BiVO2(SeO3)2 (P21/c): theory against experiment

### Volume
| source | value | notes |
|---|---|---|
| HSEsol | 13.43 Å³/atom | calculated |
| DFT (LDA) | 12.98 Å³/atom | calculated |
| rev-vdW-DF2 | 13.84 Å³/atom | calculated |
| HSE06+D3 | 13.4 Å³/atom | calculated |
| optB86b-vdW | 13.77 Å³/atom | calculated |
| vdW-DF2 | 15.03 Å³/atom | calculated |
| vdW-DF3-opt2 | 13.71 Å³/atom | calculated |
| DFT-PBEsol | 13.67 Å³/atom | calculated |
| PBE0 | 14.37 Å³/atom | calculated |
| rVV10 | 14.14 Å³/atom | calculated |
| DFT (r2SCAN) | 13.87 Å³/atom | calculated |
| r2SCAN+D4 | 13.63 Å³/atom | calculated |
| optB88-vdW | 13.92 Å³/atom | calculated |
| revPBE+D3 | 13.92 Å³/atom | calculated |
| experiment | 13.71 Å³/atom | 293 K, diffraction |